First-principles data

Compound, Symmetry, System, Functional, Remark, Result, experiment
Ni1 O6 Sr2 Ta1, I4/m, "Na_{Sr}, 1 of 8 replaced", HSE06, -, density of states within about 0.4 eV of the Fermi level 0.069 states/eV per atom; spin polarisation near the Fermi level 99.50 %; net spin moment of the cell 3 μB; largest spin moment on one atom 0.832 μB, -
Bi1 Zr1, P2_13, "V_{Bi}^×, 32-site supercell, μ_Zr at the Zr-rich limit", HSE06, doubtful: it includes the strain energy of another functional's geometry, defect formation energy 1.95 eV, -
Cs2KI3, P-3m1, "(11-20) surface, 5.2 Å film", PET-OMat-S (machine-learned potential), -, surface energy 0.11 J/m², -
Ag1 Bi1 O1 Se1, P4/nmm, "(101) surface, film thickness 3.7 Å", HSEsol+SOC, -, calculated band gap 1.49 eV, "bulk Ag1 Bi1 O1 Se1 (P4/nmm): band gap = 0.95 eV (powder, diffuse reflectance)"
lacunar spinel V4GeSe8, F-43m, "(001) surface, film thickness 15.1 Å", r2SCAN, -, work function 4.71 eV, -
NbVMo2Se6Te2, Imm2, -, r²SCAN+D3(BJ), -, energy of formation -0.72 eV per atom, -
Mn1 Ni3 Se3 Te1, R3m, -, PBEsol, "doubtful: the cells may be in different spin or electronic states, so their differences needn't come from the stated change", energy of mixing from MnNi3Se4 and MnNi3Te4 in the P-43m structure -4.286 meV/atom, -
Ag7 Au1 Cu2 Mn1, Cm, -, vdW-DF2, doubtful: it includes the strain energy of another functional's geometry, energy of mixing from MnAu8Cu2 and MnAg8Cu2 in the C2/m structure -15.07 meV/atom, -
C2 Co6 Ga1 Mg1, Fm-3m, -, N12, -, density of states within about 0.4 eV of the Fermi level 0.870 states/eV per atom; spin polarisation near the Fermi level -13.23 %; largest spin moment on one atom 0.204 μB, -
As1 In1 Se1 Zn1, R3m, "(11-20) surface, film thickness 16.7 Å", HSE06, -, ionization potential 5.57 eV, -
BiSb3TeS5, Pm, -, MACE-MPA-0 (machine-learned potential), -, energy of mixing from BiSb3S6 and BiSb3Te6 in the P21/m structure 18.99 meV/atom, -
O4 Pt1 Sn1, C2/m, "freestanding sheet, N = 2 layers", r²SCAN+D3(BJ), -, calculated band gap 2.52 eV, -
Ga1 Ge1 Mn4, Cmcm, -, rev-vdW-DF2, doubtful: it includes the strain energy of another functional's geometry, energy of formation 0.17 eV per atom, -
N1 Sc3 Si1, P4/mbm, -, PET-OMAD-S (machine-learned potential), -, bulk modulus 119 GPa, -
Al4 Co1 Rh2, P4/mmm, "Ir_{Rh} (site 1 of 2), 1 of 8 replaced", TASK, -, density of states within about 0.4 eV of the Fermi level 0.396 states/eV per atom, -
P1 Sc1 Se1 Zr1, R3m, "V_{Se}^×, 52-atom supercell, elemental reference states", r²SCAN+D3(BJ), -, defect formation energy 4.49 eV, -